Calculated properties

Q: What does DFT (PBEsol) give for C1 N1 Nb2 (#187)?
A: The density ρ is 8.216 g/cc, the average nearest-neighbor distance ⟨d_NN⟩ is 2.183 Å, the lattice constant a is 3.019 Å, the lattice parameter c is 10.85 Å and the avg. NN distance at the Nb site (6 neighbors) is 2.209 Å.

Q: What does DFT (PBEsol) give for the lithium titanium oxide LiTiO₂ (#164)?
A: The density ρ is 3.986 g/cc, the average nearest-neighbor distance ⟨d_NN⟩ is 2.064 Å, the lattice constant a is 2.844 Å, the lattice parameter c is 5.162 Å and the avg. NN distance at the O site (6 neighbors) is 2.089 Å.
Measurements on LiTiO2 (Fm-3m) find a density of 3.8 g/cm³ (powder, cubic, disordered Li and Ti).

Q: What does DFT (PBEsol) give for Nb2MoRu (P4/mmm)?
A: The density ρ is 10.01 g/cc, the average nearest-neighbor distance ⟨d_NN⟩ is 2.738 Å, the lattice constant a is 3.169 Å, the lattice parameter c is 6.327 Å and the avg. NN distance at the Nb site (14 neighbors) is 2.924 Å.

Q: What does DFT (PBEsol) give for Al1 Ga2 N4 Sb1 (#115)?
A: The density ρ is 5.678 g/cc, the average nearest-neighbor distance ⟨d_NN⟩ is 1.976 Å, the lattice constant a is 3.231 Å, the lattice parameter c is 9.646 Å and the avg. NN distance at the Sb site (4 neighbors) is 2.274 Å.

Q: What does DFT (r2SCAN) give for Zr2As2S (P-3m1)?
A: The density ρ is 5.008 g/cc, the average nearest-neighbor distance ⟨d_NN⟩ is 2.642 Å, the lattice constant a is 3.794 Å, the lattice parameter c is 9.690 Å and the avg. NN distance at the As site (4 neighbors) is 2.902 Å.

Q: What does DFT (PBEsol) give for δ-Ni₂Al₃?
A: The density ρ is 4.884 g/cc, the average nearest-neighbor distance ⟨d_NN⟩ is 2.419 Å, the lattice constant a is 3.998 Å, the lattice parameter c is 4.872 Å and the avg. NN distance at the Ni site (11 neighbors) is 2.527 Å.
As measured, it has a density of 4.787 g/cm³ (X-ray) and a = 4.028, c = 4.891 Å (hexagonal).

Q: What does DFT (PBEsol) give for L1₂-ordered Pt₃Ag?
A: The density ρ is 18.82 g/cc, the average nearest-neighbor distance ⟨d_NN⟩ is 2.786 Å, the lattice constant a is 3.940 Å and the avg. NN distance at the Pt site (12 neighbors) is 2.786 Å.
In the lab, it shows a = 3.88 Å (γ, L1_2 (AuCu3 type), composition approximate).

Task: estimate the DFT (r2SCAN) result for the tungsten tantalum nitride WTaN₂ (#156).
Answer: density ρ 13.16 g/cc, average nearest-neighbor distance ⟨d_NN⟩ 1.963 Å, lattice constant a 3.048 Å, lattice parameter c 6.158 Å and avg. NN distance at the Ta site (4 neighbors) 2.046 Å

Task: estimate the DFT (PBEsol) result for LaSi2 (I4/mmm).
Answer: density ρ 4.409 g/cc, average nearest-neighbor distance ⟨d_NN⟩ 2.472 Å, lattice constant a 4.250 Å, lattice parameter c 8.135 Å and mean first-shell distance at the Si site 2.232 Å
Measurements on LaSi2 (tetragonal, ThSi2 type, I41/amd) find a density of 5 g/cm³.

Q: What does DFT (PBEsol) give for Lu1 O8 P2 Y1 (#119)?
A: The density ρ is 5.389 g/cc, the average nearest-neighbor distance ⟨d_NN⟩ is 1.669 Å, the lattice constant a is 6.840 Å, the lattice parameter c is 5.979 Å, the average distance from Lu to its 8 nearest neighbors is 2.307 Å and the average distance from Y to its 8 nearest neighbors is 2.320 Å.

Task: estimate the DFT (PBEsol) result for W2Ta (I4/mmm).
Answer: density ρ 18.72 g/cc, average nearest-neighbor distance ⟨d_NN⟩ 2.743 Å, lattice constant a 3.182 Å, lattice parameter c 9.613 Å and avg. NN distance at the Ta site (8 neighbors) 2.782 Å

Task: estimate the DFT (PBEsol) result for the copper silver iodide CuAgI₂ (#115).
Answer: density ρ 5.952 g/cc, average nearest-neighbor distance ⟨d_NN⟩ 2.636 Å, average distance from Cu to its 4 nearest neighbors 2.588 Å and average distance from Ag to its 4 nearest neighbors 2.781 Å

Q: What does DFT (PBEsol) give for intermetallic RuPtAgTa (#216)?
A: The density ρ is 15.69 g/cc, the average nearest-neighbor distance ⟨d_NN⟩ is 2.719 Å, the lattice constant a is 6.279 Å and the avg. NN distance at the Ta site (8 neighbors) is 2.719 Å.

Task: estimate the DFT (PBEsol) result for rock-salt LuS (Fm-3m) (-0.75% biaxial strain in the (001) plane).
Answer: density ρ 9.327 g/cc, average nearest-neighbor distance ⟨d_NN⟩ 2.634 Å, smallest first-neighbour distance of lutetium 2.634 Å, longest Lu bond length in the first coordination shell 2.657 Å and strain along the (001) plane normal 0.128 %

Q: What does DFT (PBEsol) give for antifluorite Rh₂P?
A: The density ρ is 9.542 g/cc, the average nearest-neighbor distance ⟨d_NN⟩ is 2.374 Å, the lattice constant a is 5.483 Å and the avg. NN distance at the Rh site (4 neighbors) is 2.374 Å.
In experiments on it, the density is 9.13 g/cm³ (cubic) and a = 5.516 Å.

Task: estimate the DFT (PBEsol) result for the tantalum arsenide TaAs (#109).
Answer: density ρ 12.43 g/cc, average nearest-neighbor distance ⟨d_NN⟩ 2.597 Å, lattice constant a 3.432 Å, lattice parameter c 11.60 Å and avg. NN distance at the As site (6 neighbors) 2.604 Å
In the lab, it shows a = 3.437, c = 11.646 Å (tetragonal NbAs-type, 300 K, powder XRD).